[GGA-PBE] AuMg3(0001) slab (space group P6_3/mmc), 12.9 Å thick film: mean distance to the nearest neighbour = 2.771 Å, distance between the film's outermost nuclei = 11.32 Å, shortest distance between two atoms = 2.712 Å
[GGA-PBE] gray antimony (Sb), neutral interstitial boron atom, calculated in a cell of 32 atoms: density of states within about 0.4 eV of the Fermi level = 0.334 states/eV per atom
[GGA-PBEsol] In3Al4GaAs8 (space group Amm2) (remark: doubtful: it includes the strain energy of another functional's geometry): energy of formation = -0.31 eV/atom
[GGA-PBE] zinc-blende SnGe(1 1 0) slab, slab thickness 4.4 Å, H-passivated: electron affinity = 3.53 eV
[HSE06@PBE] Si2As2O (space group Cmc21), (010) surface, 12.6 Å film: calculated band gap = 1.14 eV
[HSE06@PBE] Al5PAs3Sb(0 1 0) slab (space group Cm), 8.1 Å thick film: ionization energy = 5.71 eV
[GGA-PBE] W2MoGe3Si3 (space group Cm), (010) surface, 4.6 Å film: density of states within about 0.2 eV of the Fermi level = 0.611 states/eV per atom
[revPBE] zirconium dioxide, slab model of the (100) surface, thickness ≈ 10 Å: electron affinity = 3.42 eV
[PET-MAD-S 1.6 (machine-learned potential)] LaHg2 (space group P6/mmm), (11-20) surface, 12.5 Å film: surface energy = 0.77 J/m2
[HSE06@PBE] wurtzite InP (space group P63mc), (10-10) surface, 14.3 Å film: calculated smallest direct gap = 1.715 eV; vs expt.: InP (P63mc): band gap = 1.42 eV (nanostructure, 300 K, photoluminescence)
[WC] Al8Co4Hf (space group C2/m): density of states within about 0.4 eV of the Fermi level = 0.614 states/eV per atom
[r²SCAN] GeSiO4 (space group C2): volume = 15.5 Å³/atom